crystal; symmetry; case; observed; theory; remark; result
La₂MnO₄ (lanthanum manganese oxide); I4/mmm, no. 139; -; -; HSE12; doubtful: the run may have ended in a false, metastable or unconverged electronic or spin state; largest single-site spin moment (m_max) 2.740 μ_B
Ba₂OsBiO₆ (barium osmium bismuth oxide); R3̄, no. 148; +0.75% uniaxial strain along [1-100]; -; LDA; not the ground state; largest single-site spin moment (m_max) 1.783 μ_B
Sc₂CrAuC (scandium chromium gold carbide); P4/mmm, no. 123; at 4 GPa; -; AM05; doubtful: differences from other cells or methods may come from unequal k-meshes, smearings or other settings; largest single-site spin moment (m_max) 1.914 μ_B
VSnO₄ (vanadium tin oxide); Cmmm, no. 65; -; -; PBEsol+U; -; largest single-site spin moment (m_max) 1.037 μ_B
NiGeO₃; R3c, no. 161; -; -; LDA; not the ground state; largest single-site spin moment (m_max) 1.503 μ_B
BaIrPdO6; P312; -2.4% biaxial strain in the (0001) plane, other dimensions held; -; HSE06; -; "largest single-site spin moment (m_max) 1.320 μ_B; total energy per atom referenced to zero strain 16.12 meV/atom; average in-plane stress (tensile positive) -7.493 GPa"
FeC₂N₂S₂; C2/m, no. 12; -; ordered moment 4.95 μB (for Fe, 10 K, neutron powder diffraction); OFR2; not the ground state; largest single-site spin moment (m_max) 3.422 μ_B
BaMnSO; P2₁/m, no. 11; -; -; EV93; -; largest single-site spin moment (m_max) 3.918 μ_B
orthorhombic copper germanate; Pmma, no. 51; +1% biaxial strain in the (001) plane, other dimensions held; -; r²SCAN+rVV10; not the ground state; largest single-site spin moment (m_max) 0.688 μ_B
Y₃MoO₆ (yttrium molybdenum oxide); R3̄, no. 148; -; -; PBEsol; -; largest single-site spin moment (m_max) 1.861 μ_B
1T-manganese dioxide; -; -; MnO2 (rutile, P42/mnm): ordered moment 2.34 μB (for Mn, neutron scattering); LAK; -; largest single-site spin moment (m_max) 2.944 μ_B
double perovskite barium manganese tungstate; -; -; ordered moment 4.5 μB (cubic double perovskite, for Mn, 2 K, neutron powder diffraction); PBEsol+U; not the ground state; largest single-site spin moment (m_max) 4.202 μ_B